Calculated properties

## 2H delafossite copper(I) aluminate
r2SCAN meta-GGA results
minimum optical phonon frequency ω_min at the Γ point (imaginary modes negative): 77.20 cm^-1
average high-frequency dielectric constant: 5.251
zero-frequency electronic refractive index (directional average): 2.292
birefringence (ne − no): -0.359
measured: CuAlO2 (R-3m): electronic permittivity 3.6 (single crystal, along c, refractive index from interference fringes)

## MoRu2 (space group P63/mmc, no. 194)
rSCAN results
calculated energy band gap: 0.00 eV

## CsLiHgF6 (space group P312, no. 149)
DFT (PBEsol) results
enthalpy of formation: -1.79 eV per atom

## Si2CGe (space group P3m1)
r2SCAN meta-GGA results
cell volume per atom: 15.2 Å3/atom

## Ta3Ni (space group P4/mmm)
MACE-MPA-0 (machine-learned potential) results
remark: doubtful: the cell is unstable against strain in DFT
elastic stiffness c11: 267.4 GPa
elastic stiffness c12: 126.3 GPa
elastic stiffness c13: 144.7 GPa
elastic stiffness c33: 250.8 GPa
elastic stiffness c44: 44.30 GPa

## ordered Ta0.2Nb0.8 (space group R-3m, no. 166)
OFR2 results
calculated energy band gap: 0.00 eV

## Tl4AgBr3I2 (space group C2/m), on the lattice of Tl4InBr3I2
rev-vdW-DF2 results
calculated energy band gap: 1.98 eV

## wurtzite GaP (space group P63mc), at 2 GPa
r2SCAN meta-GGA results
remark: without LO-TO splitting
highest-frequency Γ mode without LO–TO splitting: 385 cm^-1
measured: GaP (zincblende, F-43m) at ambient pressure: highest zone-centre phonon 365 cm⁻¹ (quoted experimental phonon frequency)

## B1 calcia, +3.6% shear, axes [110] and [001]
DFT-LDA results
strain energy: 4.370 meV per atom
τ: 2.942 GPa

## Nb2WTaC4 (space group Cm, no. 8)
HISS+SOC results
cell volume per atom: 11.0 Å3/atom

## Mo2RhIr (space group Pmmm, no. 47)
GAM results
cell volume per atom: 14.8 Å3/atom

## CoIr7 (space group Fm-3m, no. 225)
SCAN results
calculated energy band gap: 0.00 eV